Calculated properties

Within HSE06@PBE, a sheet of ZnCl2 (+2% biaxial strain in its plane) is found to have a conduction band minimum below the vacuum level of 3.3 eV.
GeSi$_2$O$_6$ (space group C222, no. 21) (under uniaxial strain of +1% in the [001] direction) was studied in r2SCAN, where its strain energy equals 0.349 meV per atom and its uniaxial stress (+ tensile, − compressive) equals 0.876 GPa.
NiAs-type cobaltous sulfide was studied in PET-OMat-S (machine-learned potential), where its formation energy from the elements equals -0.3 eV per atom. Experiment gives it a formation enthalpy of -82.8 kJ/mol, or -0.429 eV/atom.
Within PBEsol, Sc3InAl2N6 (space group Cm) (-1.5% biaxial strain in the (001) plane) is found to have a lowest zone-center optical phonon frequency (negative if imaginary) of 144.4 cm-1.
A two-dimensional (2D) nanosheet of ordered Sb$_2$Se$_{1.5}$Te$_{1.5}$ (ε$_{biax}$ = +3% in plane) was studied in PBE+D3(BJ) (remark: doubtful), where its ionisation energy equals 5.1 eV.
Within HSE06@PBE, CdZn$_2$O$_3$ (space group Cmc2$_1$, no. 36) is found to have a computed lowest direct band-gap energy E$_{dir}$ of 1.752 eV.
cubic perovskite lead titanium oxide was studied in PBEsol, where its bulk modulus B equals 190 GPa. Experiment gives PbTiO3 (tetragonal perovskite, P4mm) a bulk modulus of 88 GPa (single crystal, Brillouin light scattering).
Mg$_2$HgTe$_3$ (space group I$\bar{4}$m2, no. 119) was studied in PBEsol, where its formation energy from the elements equals -0.6 eV per atom.
RbPbI$_2$Br (space group Pmmm, no. 47) (at 8 GPa) was studied in PET-MAD-S 1.6 (machine-learned potential), where its mean atomic volume equals 34 Å³ per atom.
Within r2SCAN, lanthanum aluminum oxide (LaAlO$_3$) (space group P3m1, no. 156) is found to have a D$_{calc}$ of 5.270 g cm⁻³, an average nearest-neighbor distance of 2.028 Å, a cell parameter a of 3.507 Å, a c lattice constant of 6.327 Å and an average Al-site bond length (4 nearest neighbors) of 1.963 Å. Measurements on LaAlO3 (perovskite, R-3c) find a density of 6.532 g/cm³ (from unit-cell volume).
Sb$_6$Al$_2$N$_7$P (space group Cm, no. 8) was studied in PBE, where its mean density of states in a window of roughly ±0.4 eV centred on E$_F$ equals 0.256 states/eV per atom.
titanium (Ti) (space group Fm$\bar{3}$m, no. 225) was studied in AM05, where its mean density of states in a window of roughly ±0.2 eV centred on E$_F$ equals 1.651 states/eV per atom, its Fermi velocity averaged over the Fermi surface equals 3.538 10⁵ m/s, its Hill shear modulus equals 37.75 GPa, its Hill-averaged Young's modulus equals 102.0 GPa, its C11 equals 139.8 GPa and its C12 equals 101.8 GPa. Measurements on Ti (P63/mmc) find a shear modulus of 44.8 GPa (polycrystal, 298 K). Measurements on Ti (α (hcp), P63/mmc) find a Young's modulus of 107 GPa (298 K).
Within rigid-ion Morse (force field), orthorhombic barium titanium oxide (under uniaxial strain of -0.8% in the [100] direction) (remark: doubtful) is found to have a strain energy of 0.320 meV per atom and a uniaxial stress (+ tensile, − compressive) of -1.038 GPa.
FeCoPd (space group P3m1, no. 156) (under uniaxial strain of -2% in the [0001] direction) was studied in PBEsol, where its mean lateral strain ε$_{lat}$ equals 0.882 %.
B1 sodium fluoride was studied in PBE, where its mean atomic volume equals 13 Å³ per atom. In experiments on NaF (Fm-3m), the volume is 12.49 Å³/atom (341 K, diffraction).
Within HSE06, manganese selenophosphate (MnPSe$_3$) (space group C2/m, no. 12) (at the lattice parameters of MnPS$_3$) is found to have a net magnetic moment μ of 0.0 μB per atom.
Within PBE, ordered Hf$_{0.5}$Ti$_{0.5}$O$_2$ (space group Pc, no. 7) (+3.6% uniaxial deformation along [010], cell otherwise fixed) (remark: doubtful: the result may have an error that comes from the set-up or the analysis) is found to have a d$_{max}$ from O to its first coordination shell of 2.212 Å.
Within LDA, ScTlS2 (space group P63/mmc) is found to have a computed band gap of 0.6 eV. As measured, ScTlS2 (P63/mmc) has a band gap of 1.51 eV (optical).
TlGaSeTe (space group C2, no. 5) was studied in MACE-MPA-0 (machine-learned potential) (remark: without LO-TO splitting), where its ω$_{max}$(Γ) equals 207 cm-1.
Ni$_3$Ag$_3$Sn$_2$ (space group Pm, no. 6) was studied in LDA (remark: doubtful: it includes the strain energy of another functional's geometry), where its formation energy from the elements equals 0.0 eV per atom.
fluorite-type cobalt disilicide (+1% uniaxial deformation along [111], cell otherwise fixed) was studied in LDA (remark: without LO-TO splitting), where its ω$_{max}$(Γ) equals 349 cm-1.
A-type lanthanum(III) oxide (+2.25% biaxial strain parallel to (0001), zero out-of-plane strain) was studied in GW (G0W0 from PBEsol), where its computed lowest direct band-gap energy E$_{dir}$ equals 5.524 eV. When La2O3 (C-form, Ia-3) is measured, the optical gap is 5.6 eV (film, onset of strong absorption, UV absorption edge).
Within HSE06, BaSr2Ti3O9 (space group P-3m1) is found to have a computed lowest direct band-gap energy E$_{dir}$ of 3.416 eV.
Ti$_2$V$_2$Mn$_2$FeCo (space group P4mm, no. 99) (under uniaxial strain of +2% in the [001] direction) was studied in AM05, where its net magnetic moment μ equals 0.1 μB per atom.